Calculations on PdCo2 in I4/mcm with MACE-MPA-0 (machine-learned potential) yield a formation energy of 0.4 eV per atom.
Calculations on selenium disulfide in C2 (P = 4 GPa) with revPBE+D3(BJ) (remark: doubtful) yield a mean electron effective mass of 0.19 electron masses.
Calculations on In₃Al₃NSb₅ in P3m1 with rev-vdW-DF2 yield a volume of 30 Å³ per atom.
In experiments on unstrained Cd (P63/mmc), the volume is 21.59 Å³/atom (diffraction). Calculations on hexagonal close-packed cadmium (-1% equibiaxial strain in (0001)) with MACE-MPA-0 (machine-learned potential) yield a volume of 23 Å³ per atom.
Calculations on Au₅Ga in R32 (+1% equibiaxial strain in (112̄0)) with GGA-PBEsol yield a strain normal to the (11-20) plane of -1.597 %.
With LAK, we obtain for Pb₂BiNbO₆ in Amm2 (+2% uniaxial deformation along [001]) a calculated band gap of 2.2 eV.
Calculations on Ba₂SnPbO₆ in P4/mmm with SevenNet-0 (machine-learned potential) (remark: without LO-TO splitting) yield a highest zone-center phonon frequency of 640 cm⁻¹.
With HSE, we obtain for a two-dimensional crystal of WMoS₄ (-0.5% equibiaxial in-plane strain) an electron affinity of 3.9 eV.
Calculations on SrZrSi2 in Amm2 with GGA-PBE (remark: doubtful: it includes the strain energy of another functional's geometry) yield a formation energy of -0.4 eV per atom.
Calculations on HfZrV₂Si₄ in Pm with PET-OMat-S (machine-learned potential) yield a bulk modulus of 155 GPa.
Calculations on Mg₃Cd₃Zn₂O₈ in Pmm2 (+3% equibiaxial strain in (001)) with r²SCAN (remark: doubtful) yield a hole mass (harmonic mean over directions) of 3.328 m_e.
Calculations on In₃AlO₆ in R3 with GGA-PBE yield a mean electron effective mass of 0.22 electron masses.
Calculations on a two-dimensional crystal of tin selenide with HSE yield an ionization potential of 4.7 eV.
Calculations on TaIrSi₂ in Pmn2₁ with revPBE yield a density of states within about 0.2 eV of the Fermi level of 0.392 states/eV per atom.
Calculations on SnWO₅ in Pmc2₁ (+3% equibiaxial strain in (100)) with GGA-PBEsol yield a lattice constant a of 3.553 Å, a lattice constant b of 5.342 Å, a lattice constant c of 12.93 Å, a density of 5.178 g/cm³, a mean distance to the nearest neighbour of 1.862 Å and a longest distance from O to its first shell of neighbours of 2.051 Å.
Calculations on Zn₂HfZrO₆ in Fm3̄m with GGA-PBEsol yield a formation energy of -2.0 eV per atom.